α-quartz SiO2 (space group P3221); r2SCAN (remark: doubtful: it includes the strain energy of another functional's geometry); heat of formation -3.05 eV per atom [observed: formation enthalpy = -910.6 kJ/mol (298.15 K, CODATA key value)]
YBiTe3 (space group R3m, rhombohedral), (0001)-plane biaxial strain: +1.6%; PBE+D3(BJ); calculated energy gap 0.84 eV
CdMg2ZnS3Se (space group Cm), +2.4% biaxial strain in the (001) plane, other dimensions held; LDA; direction-averaged hole mass m_h (harmonic mean) 0.403 m₀; strain-induced change in total energy 10.50 meV per atom; direction-averaged in-plane stress σ_ip (positive for tension) 2.947 GPa
MnZnTe2 (space group P-4m2); PBEsol; maximum local spin moment 4.006 μB
Ba2CaB2O6 (space group C2/m), -2% biaxial strain in the (001) plane; PET-OMAD-S (machine-learned potential); strain-induced change in total energy 7.000 meV per atom; direction-averaged in-plane stress σ_ip (positive for tension) -4.102 GPa
TlSe-type indium(II) telluride; PBE; atomic volume 33.9 Å³ per atom [observed: InTe (Fm-3m): volume = 29.22 Å³/atom (diffraction)]
BiTiO3 (space group Pm-3m, cubic), under 4 GPa; PBE; calculated energy gap 0.00 eV
CuAu-ordered In0.5Ga0.5P; PBEsol; atomic volume 22.6 Å³ per atom
Pt3Zn3Ga2 (space group Pm, monoclinic); PBE; near-Fermi-level density of states (DOS, window half-width ≈ 0.2 eV) 0.325 states/eV per atom
Pt3Ag (space group Pm-3m), on the lattice of Pt3Zn; PBEsol; incompressibility 313 GPa
InGaPAs (space group P3m1, trigonal), under 1 GPa; PET-OMAD-S (machine-learned potential) (remark: without LO-TO splitting); maximum zone-center phonon frequency (no LO-TO splitting) 317 1/cm
BaSrHfNbO6 (space group F-43m, cubic); r2SCAN; crystallographic density D_x 7.093 g/cc; average nearest-neighbor distance 2.209 Å; cell length a 8.217 Å; ⟨d_NN⟩ (Nb site, 6-fold coordination) 2.029 Å
TiSiC2 (space group P3m1, trigonal), -0.5% strain applied along the [0001] axis; PBEsol; strain-induced change in total energy 0.110 meV per atom; axial stress under uniaxial loading (tensile positive) -0.556 GPa
Pt3NiSi4 (space group Pm); SevenNet-0 (machine-learned potential); atomic volume 14.6 Å³ per atom
MoSn3S8 (space group R-3m), +1% biaxial strain in the (0001) plane; PET-MAD-S 1.6 (machine-learned potential); strain-induced change in total energy 1.177 meV per atom; direction-averaged in-plane stress σ_ip (positive for tension) 0.784 GPa
SnSi4C5 (space group P3m1), +4.5% uniaxial strain along [11-20]; PBE+D3(BJ); direction-averaged hole mass m_h (harmonic mean) 0.606 m₀; strain-induced change in total energy 26.40 meV per atom; axial stress under uniaxial loading (tensile positive) 15.96 GPa
gallium antimonate (space group P3121, trigonal); PBE; atomic volume 16.5 Å³ per atom
2H-copper indium oxide, (0001)-plane biaxial strain: -2%; PET-OMAD-S (machine-learned potential); strain-induced change in total energy 6.766 meV per atom; direction-averaged in-plane stress σ_ip (positive for tension) -3.984 GPa
lutetium orthoaluminate (space group R3m, rhombohedral); PBE; cell length a 3.383 Å; unit cell dimension c 17.70 Å; crystallographic density D_x 7.101 g/cc; average nearest-neighbor distance 1.946 Å; smallest first-neighbour distance of oxygen 1.854 Å; maximum distance from O to its first-shell neighbors 1.956 Å [observed: LuAlO3 (perovskite, Pnma): density = 8.34 g/cm³ (single crystal)]
SiGe (space group P-6m2), -0.5% biaxial strain in the (10-10) plane; HSE06; calculated energy gap 0.93 eV [observed: Si0.5Ge0.5 (alloy, amorphous): optical gap = 1.45 eV (film, hydrogenated a-Si,Ge:H, about 50 at.% Ge, glow discharge, Tauc plot)]
YLuO3 (space group P3m1); PBE; cell length a 3.618 Å; unit cell dimension c 5.834 Å; crystallographic density D_x 7.833 g/cc; average nearest-neighbor distance 2.246 Å; smallest first-neighbour distance of oxygen 2.153 Å; maximum distance from O to its first-shell neighbors 2.569 Å
ordered Hg0.5Zn0.5Cl2, isolated sheet, ε_yy = +3%, other strain components zero, y in-plane and ⊥ shortest lattice vector; PBE; average nearest-neighbor distance 2.549 Å; vertical distance between the top and bottom atoms 2.813 Å; smallest first-neighbour distance of zinc 2.490 Å; maximum distance from Zn to its first-shell neighbors 2.553 Å
Sb5AsSe3Te3 (space group P3m1, trigonal); LDA; atomic volume 27.7 Å³ per atom
wurtzite cadmium(II) oxide (space group P63mc, hexagonal); r2SCAN; calculated energy gap 0.16 eV [observed: CdO (Fm-3m): optical gap = 2.5 eV (direct)]
sodium yttrium tetrafluoride (space group R-3m, rhombohedral), +1.5% strain applied along the [0001] axis; GW (G₀W₀@PBE); calculated energy gap 10.14 eV
silver metaantimonate (space group R-3, rhombohedral), in the unit cell of KSbO3; mBJ; calculated direct gap E_g,dir 1.712 eV [observed: unstrained AgSbO3 (Fd-3m): band gap = 2.3 eV (powder, spectroscopic ellipsometry)]
Mg2CdGe3O6 (space group Cm), at 9 GPa; PBE; calculated direct gap E_g,dir 0.786 eV
AuTa (space group P4/mmm, tetragonal); PBEsol; crystallographic density D_x 18.48 g/cc; average nearest-neighbor distance 2.880 Å; cell length a 2.880 Å; unit cell dimension c 4.094 Å; ⟨d_NN⟩ (Ta site, 12-fold coordination) 2.885 Å
MnFeTe2 (space group P-3m1, trigonal), +1% strain applied along the [0001] axis; CHGNet 0.3.0 (machine-learned potential); strain-induced change in total energy 0.427 meV per atom; axial stress under uniaxial loading (tensile positive) 0.572 GPa
Te3MoO12 (space group Im-3m, cubic); PBE (remark: doubtful: it includes the strain energy of another functional's geometry); heat of formation -0.64 eV per atom
rock-salt GeC (space group Fm-3m); rev-vdW-DF2; heat of formation 1.19 eV per atom
Hf2TaNbC4 (space group Cmmm, orthorhombic); PET-MAD-S 1.6 (machine-learned potential); atomic volume 11.7 Å³ per atom